DFT results

Crystal  Symmetry  Case  Method  Remark  Result  experiment
HfZrPb<sub>2</sub>O<sub>6</sub>  P4/mmm  at the lattice parameters of Pb<sub>2</sub>ZrTiO<sub>6</sub>  LDA (VWN)  -  calculated band gap E<sub>g</sub> 2.3 eV  -
IrFeVGe  F-43m  -  SevenNet-l3i5 (machine-learned potential)  not the ground state  polycrystalline P-wave velocity 4.749 km s⁻¹; polycrystalline transverse sound velocity 2.055 km s⁻¹; Debye characteristic temperature from elastic data 292.2 K  -
Ca<sub>2</sub>O  R-3m  -  PBE+D3(BJ)  -  average volume per atom 21 Å³ per atom  -
Al<sub>2</sub>InN<sub>3</sub>  Cc  +0.75% (010) biaxial strain  PET-MAD-S 1.6 (machine-learned potential)  -  ΔE vs. the undeformed cell 1.431 meV per atom; average of the two in-plane principal stresses (tension taken as positive) 2.571 GPa  -
ordered Na<sub>0.75</sub>Li<sub>0.25</sub>S  P-3m1  -2.4% (0001) biaxial strain  PET-MAD-S 1.6+D3(BJ) (machine-learned potential)  -  ΔE vs. the undeformed cell 6.757 meV per atom; average of the two in-plane principal stresses (tension taken as positive) -2.374 GPa  -
ordered Ge<sub>0.375</sub>Si<sub>0.625</sub>  Amm2  -  DFT-PBEsol  -  average volume per atom 21 Å³ per atom  -
FeO  P4<sub>2</sub>/mmc  -  DFT-PBEsol  not the ground state  average DOS within approximately ±0.2 eV of the Fermi level 0.956 states/eV per atom; DOS spin polarization near E<sub>F</sub> -64.92 %; highest spin moment of any atom 2.068 Bohr magnetons  FeO (Fm-3m): ordered moment 4.03 μB (for Fe, for the composition Fe₀.₉₉O, at 8 K, by neutron diffraction, on a powder)
HgMg2S2Se  P3m1  -  DFT-PBEsol  -  density ρ 4.402 g/cm³; average distance from each atom to its closest neighbor 2.489 angstrom; unit cell dimension a 4.128 angstrom; c lattice constant 10.03 angstrom; avg. NN distance at the Mg site (4 neighbors) 2.512 angstrom  -